[r2SCAN0] Sr5Nb4O15 (#165): volume = 13.1 Å³ per atom; vs experimental value: volume = 13.30 Å³/atom (293 K, diffraction)
[HISS] half-Heusler zirconium nickel tin (#216), on the r2SCAN structure: computed least direct gap = 1.39 eV; vs experimental value: smallest direct gap = 1.0 eV (half-Heusler, single crystal, optical reflectivity with Kramers-Kronig analysis)
[PBE0] cubic potassium manganese fluoride: volume = 14.9 Å³ per atom; vs experimental value: volume = 14.70 Å³/atom (298 K, diffraction)
[r2SCAN+rVV10] Cs2KMnF6 (Fm-3m): magnetic moment = 0.40 μB per atom
[r2SCANh] C15 ScIr2 (#227): lattice constant a = 7.342 Å; vs experimental value: a = 7.348 Å (C15)
[DFT-LDA] zabuyelite (lithium carbonate): volume = 9.0 Å³ per atom; vs experimental value: volume = 9.88 Å³/atom (diffraction)
[B3LYP] BaGd2CuO5 (Pnma) (remark: in its own antiferromagnetic order): magnetic moment = 0.00 μB per atom
[B3LYP] Th2Se5 (#60): computed least direct gap = 1.99 eV
[PBE0] chalcopyrite magnesium silicon phosphide: lattice constant a = 5.715 Å, lattice constant c = 10.173 Å; vs experimental value: a = 5.718 Å (chalcopyrite, 298 K)
[revPBE+D3] rhombohedral Bi2Te3 (R-3m): formation energy = -0.23 eV per atom; vs experimental value: formation enthalpy = -77.4 kJ/mol (298 K)
[PBE+D3] GdScO3 (Pnma): electronic permittivity = 4.99
[optB88-vdW] PbCu2O2 (#15): formation energy = -0.85 eV per atom
[r2SCAN+D3] defect chalcopyrite ZnGa2Se4 (I-4): lattice constant a = 5.527 Å, lattice constant c = 10.860 Å; vs experimental value: a = 5.496, c = 10.99 Å (defect chalcopyrite, 298 K, structure assignment uncertain)
[PBE+D3] cyclohexasulfur (sulfur): longitudinal speed of sound = 3.22 km/s, transverse speed of sound = 1.96 km/s, Debye temperature = 221 K; vs experimental value: S (α, orthorhombic, Fddd): Debye temperature = 527 K (298 K)
[PBE0] monoclinic magnesium tungstate (remark: of the electrons alone, at long wavelengths): refractive index = 1.97, birefringence = 0.179; vs experimental value: refractive index = 2.167 (at 1064 nm, greatest principal value, prisms)
[r2SCAN+D3] monoclinic perovskite bismuth manganite (#15): lattice constant a = 9.548 Å, lattice constant b = 5.502 Å, lattice constant c = 9.645 Å, cell angle β = 108.07 degrees; vs experimental value: a = 9.569, b = 5.602, c = 9.879 Å (single crystal, 4.8 K, single-crystal X-ray diffraction, on the paper's own axes)
[vdW-DF2] Cs2HgSn3S8 (#19): volume = 33.9 Å³ per atom; vs experimental value: volume = 30.25 Å³/atom (293 K, diffraction)
[HSE06 hybrid DFT] CdIn2S4 (Fd-3m): electronic permittivity = 6.08; vs experimental value: electronic permittivity = 6.5
[HSE06 hybrid DFT] CsYZnSe3 (#63), on the r2SCAN+rVV10 structure: computed band gap = 3.05 eV; vs experimental value: band gap = 2.41 eV (orthorhombic, single crystal, (010) face)
[revPBE+D3] LaIr2 (#227): volume = 18.5 Å³ per atom; vs experimental value: volume = 18.92 Å³/atom (diffraction)
[PBE0] titanium tetrachloride (#14): computed band gap = 5.76 eV
[RPBE] phenacite (beryllium silicate): bulk modulus = 166 GPa; vs experimental value: bulk modulus = 201 GPa (phenakite, single crystal, isothermal, single-crystal XRD compression)
[RPBE] alpha-MgH2 (P42/mnm): lattice constant a = 4.574 Å, lattice constant c = 3.038 Å; vs experimental value: a = 4.518, c = 3.021 Å (rutile, powder, synchrotron XRD)
[r2SCAN meta-GGA] CsCl-type YCu: volume = 20.8 Å³ per atom